DFT results

According to r2SCAN, Ru4Pt2NiAl7 (P4mm) (at 12 GPa) has a lattice constant a of 2.968 Å, a lattice constant c of 20.13 Å, a density of 9.757 g/cm³, a mean distance to the nearest neighbour of 2.512 Å, a shortest distance from Ru to its first shell of neighbours of 2.486 Å and a longest distance from Ru to its first shell of neighbours of 2.968 Å.
According to PBE, the cobalt nickel silicide Co3NiSi8 (R-3m, No. 166) (biaxial ε∥ = -1%, (10-10) plane) has a lattice constant a of 3.811 Å, a lattice constant c of 36.89 Å, a density of 4.990 g/cm³, a mean distance to the nearest neighbour of 2.291 Å, a shortest distance from Co to its first shell of neighbours of 2.266 Å and a longest distance from Co to its first shell of neighbours of 2.336 Å.
As measured, unstrained Nb5N6 (P63/mcm) has a = 5.193, c = 10.38 Å (diffraction). According to r2SCAN, the niobium nitride Nb5N6 (P63/mcm, No. 193) (biaxial ε∥ = +2%, (11-20) plane) has a lattice constant a of 5.271 Å, a lattice constant c of 10.61 Å, a density of 7.254 g/cm³, a mean distance to the nearest neighbour of 2.152 Å, a shortest distance from Nb to its first shell of neighbours of 2.135 Å and a longest distance from Nb to its first shell of neighbours of 2.227 Å.
At the PBE level, HfGeO4 (hafnium germanate) (P-4m2, No. 115) shows a lattice constant a of 3.451 Å, a lattice constant c of 5.478 Å, a density of 8.021 g/cm³ and a mean distance to the nearest neighbour of 1.951 Å.
According to LDA, the titanium niobium vanadium nitride Ti2Nb2VN5 (R3m, No. 160) has a lattice constant a of 2.977 Å, a lattice constant c of 36.90 Å, a density of 7.080 g/cm³, a mean distance to the nearest neighbour of 2.091 Å, a shortest distance from V to its first shell of neighbours of 2.045 Å and a longest distance from V to its first shell of neighbours of 2.074 Å.
According to PBE, the indium aluminum phosphide In5AlP6 (P-4m2, No. 115) (uniaxially strained by +2.4% along [001]) has a lattice constant a of 4.123 Å, a lattice constant c of 18.07 Å, a density of 4.253 g/cm³, a mean distance to the nearest neighbour of 2.541 Å, a shortest distance from In to its first shell of neighbours of 2.576 Å and a longest distance from In to its first shell of neighbours of 2.586 Å.
At the LDA level, intermetallic Mo3Ag (P2/m, No. 10) (uniaxially strained by +3% along [100]) shows a lattice constant a of 5.445 Å, a lattice constant b of 4.292 Å, a lattice constant c of 5.468 Å, a density of 10.73 g/cm³, a mean distance to the nearest neighbour of 2.613 Å and a shortest distance from Mo to its first shell of neighbours of 2.546 Å.
At the PBE+D3(BJ) level, AlB5N4P2 (Cm, No. 8) shows a lattice constant a of 14.47 Å, a lattice constant b of 2.795 Å, a lattice constant c of 9.047 Å, a density of 2.252 g/cm³, a mean distance to the nearest neighbour of 1.569 Å and a β of the conventional cell of 126.7 °.
According to PBE, SnGeO4 (Pmn21, No. 31) (biaxial ε∥ = +1%, (010) plane) has a lattice constant a of 3.125 Å, a lattice constant b of 9.229 Å, a lattice constant c of 4.681 Å, a density of 6.282 g/cm³, a mean distance to the nearest neighbour of 1.966 Å and a shortest distance from Ge to its first shell of neighbours of 1.909 Å.
According to PBE, intermetallic W2Al (P42/mnm, No. 136) (biaxial ε∥ = -0.5%, (110) plane) has a lattice constant a of 9.594 Å, a lattice constant c of 4.989 Å, a density of 14.27 g/cm³, a mean distance to the nearest neighbour of 2.561 Å, a shortest distance from W to its first shell of neighbours of 2.480 Å and a longest distance from W to its first shell of neighbours of 3.174 Å.
At the PBEsol level, the scandium gallium oxide ScGa3O6 (Cm, No. 8) shows a lattice constant a of 11.13 Å, a lattice constant b of 3.049 Å, a lattice constant c of 6.459 Å, a density of 5.510 g/cm³, a mean distance to the nearest neighbour of 1.921 Å and a β of the conventional cell of 105.8 °.
In experiments on MgSiN2 (Pna21), a = 5.282, b = 6.459, c = 4.986 Å (293 K, powder XRD, on the paper's own axes). In experiments on unstrained MgSiN2 (Pna21), the density is 3140 kg/m³, or 3.14 g/cm³ (ceramic, 300 K). At the PBEsol level, β-NaFeO2-type magnesium silicon nitride (uniaxially strained by +1.2% along [010]) shows a lattice constant a of 5.250 Å, a lattice constant b of 6.549 Å, a lattice constant c of 4.978 Å, a density of 3.121 g/cm³, a mean distance to the nearest neighbour of 1.829 Å and a shortest distance from N to its first shell of neighbours of 1.740 Å.
According to PBEsol, CdZnSiO4 (Imma) has a lattice constant a of 5.846 Å, a lattice constant b of 5.929 Å, a lattice constant c of 8.869 Å, a density of 5.831 g/cm³ and a mean distance to the nearest neighbour of 1.890 Å.
In the lab, LaAl4 (I4/mmm) shows a = 4.42, c = 10.21 Å (D1_3) and a density of 4.08 g/cm³ (tetragonal, X-ray density). At the PBEsol level, intermetallic LaAl4 (I4/mmm, No. 139) shows a lattice constant a of 4.295 Å, a lattice constant c of 11.26 Å, a density of 3.948 g/cm³ and a mean distance to the nearest neighbour of 2.734 Å.
At the PBE level, intermetallic MnNiGaSn (F-43m, No. 216) shows a lattice constant a of 6.376 Å, a density of 7.740 g/cm³ and a mean distance to the nearest neighbour of 2.761 Å.
According to PBEsol, intermetallic Ni4AgCuSn2 (P4/mmm, No. 123) has a lattice constant a of 4.136 Å, a lattice constant c of 6.301 Å, a density of 9.914 g/cm³, a mean distance to the nearest neighbour of 2.575 Å, a shortest distance from Ag to its first shell of neighbours of 2.653 Å and a longest distance from Ag to its first shell of neighbours of 3.151 Å.
According to PBEsol, NaLi2Sc3N3Cl3 (Cm, No. 8) (biaxial ε∥ = -1.2%, (010) plane) has a lattice constant a of 5.688 Å, a lattice constant b of 10.03 Å, a lattice constant c of 6.347 Å, a density of 3.077 g/cm³, a mean distance to the nearest neighbour of 2.266 Å and a shortest distance from Li to its first shell of neighbours of 2.200 Å.
According to PBE, the yttrium cobalt arsenide Y3Co3As4 (I-43d, No. 220) has a lattice constant a of 9.040 Å.
According to PBE, the barium magnesium zinc arsenide Ba4MgZnAs4 (I222, No. 23) (biaxial ε∥ = -0.75%, (001) plane) has a lattice constant a of 6.627 Å, a lattice constant b of 7.014 Å, a lattice constant c of 13.66 Å, a density of 4.910 g/cm³, a mean distance to the nearest neighbour of 2.919 Å and a shortest distance from As to its first shell of neighbours of 2.636 Å.
At the r2SCAN level, the gallium scandium nitride GaSc5N6 (Amm2, No. 38) (biaxial ε∥ = -1.5%, (001) plane) shows a lattice constant a of 4.429 Å, a lattice constant b of 3.587 Å, a lattice constant c of 19.48 Å, a density of 4.061 g/cm³, a mean distance to the nearest neighbour of 2.095 Å and a shortest distance from Sc to its first shell of neighbours of 2.068 Å.
When NaNiAsO4 (R-3) is measured, a = 4.955, c = 26.47 Å. According to PBE+U, NaNiAsO4 (R-3) has a lattice constant a of 5.028 Å and a lattice constant c of 26.67 Å.
According to PBE, PtNi3Ge2Si2 (Pm, No. 6) (biaxial ε∥ = +1.5%, (100) plane) has a lattice constant a of 5.353 Å, a lattice constant b of 3.521 Å, a lattice constant c of 5.948 Å, a density of 8.482 g/cm³, a mean distance to the nearest neighbour of 2.370 Å and a shortest distance from Pt to its first shell of neighbours of 2.478 Å.
At the PBE level, the gold gallium aluminum sulfide Au2GaAlS4 (I-4, No. 82) (at 4.5 GPa) shows a lattice constant a of 5.574 Å, a lattice constant c of 10.48 Å, a density of 6.309 g/cm³, a mean distance to the nearest neighbour of 2.311 Å, a shortest distance from S to its first shell of neighbours of 2.250 Å and a longest distance from S to its first shell of neighbours of 2.476 Å.
According to PBE+D3(BJ), MoSTe (P-3m1, No. 164) (biaxial ε∥ = +0.8%, (0001) plane) has a lattice constant a of 3.345 Å, a lattice constant c of 12.89 Å, a density of 6.792 g/cm³, a mean distance to the nearest neighbour of 2.521 Å, a shortest distance from Mo to its first shell of neighbours of 2.426 Å and a longest distance from Mo to its first shell of neighbours of 2.710 Å.
According to PBEsol, MgGa2GeN4 (I-4, No. 82) (biaxial ε∥ = +1.5%, (001) plane) has a lattice constant a of 4.572 Å, a lattice constant c of 8.946 Å, a density of 5.194 g/cm³, a mean distance to the nearest neighbour of 1.928 Å, a shortest distance from Ge to its first shell of neighbours of 1.888 Å and a longest distance from Ge to its first shell of neighbours of 1.888 Å.
According to PBE, GeScSbTe4 (I-4m2, No. 119) has a lattice constant a of 6.029 Å, a lattice constant c of 12.01 Å, a density of 5.704 g/cm³ and a mean distance to the nearest neighbour of 2.957 Å.
At the PBE+U level, NaCrSi3O8 (Pc, No. 7) shows a lattice constant a of 8.206 Å, a lattice constant b of 4.995 Å, a lattice constant c of 11.66 Å and a β of the conventional cell of 131.8 °.
According to PBEsol, Cu3Se2Te (P3m1) (+2% biaxial strain in the (0001) plane) has a lattice constant a of 4.040 Å, a lattice constant c of 17.70 Å, a density of 6.321 g/cm³, a mean distance to the nearest neighbour of 2.442 Å, a shortest distance from Te to its first shell of neighbours of 2.516 Å and a longest distance from Te to its first shell of neighbours of 2.635 Å.
At the PBE+D3(BJ) level, ZrTiS2Se2 (P3m1, No. 156) (biaxial ε∥ = -2%, (0001) plane) shows a lattice constant a of 3.491 Å, a lattice constant c of 11.67 Å, a density of 4.868 g/cm³, a mean distance to the nearest neighbour of 2.514 Å, a shortest distance from Zr to its first shell of neighbours of 2.513 Å and a longest distance from Zr to its first shell of neighbours of 2.658 Å.
According to PBEsol, Ni3Cu3Sn2 (Amm2) (-0.75% biaxial strain in the (001) plane) has a lattice constant a of 4.214 Å, a lattice constant b of 5.315 Å, a lattice constant c of 9.260 Å, a density of 9.673 g/cm³, a mean distance to the nearest neighbour of 2.540 Å and a shortest distance from Sn to its first shell of neighbours of 2.601 Å.
At the PBE+D3(BJ) level, the tin platinum selenide Sn2PtSe6 (P-3m1, No. 164) (at 1.5 GPa) shows a lattice constant a of 3.807 Å, a lattice constant c of 16.22 Å, a density of 7.392 g/cm³, a mean distance to the nearest neighbour of 2.653 Å, a shortest distance from Se to its first shell of neighbours of 2.529 Å and a longest distance from Se to its first shell of neighbours of 2.718 Å.
When unstrained Ag (P63/mmc) is measured, a = 2.93, c = 4.79 Å (diffraction). When unstrained Ag (cubic close-packed, Fm-3m) is measured, the density is 10.5 g/cm³. At the PBEsol level, hcp silver (P63/mmc, No. 194) (biaxial ε∥ = +1.5%, (0001) plane) shows a lattice constant a of 2.914 Å, a lattice constant c of 4.623 Å, a density of 10.54 g/cm³, a mean distance to the nearest neighbour of 2.859 Å, a shortest distance from Ag to its first shell of neighbours of 2.859 Å and a longest distance from Ag to its first shell of neighbours of 2.914 Å.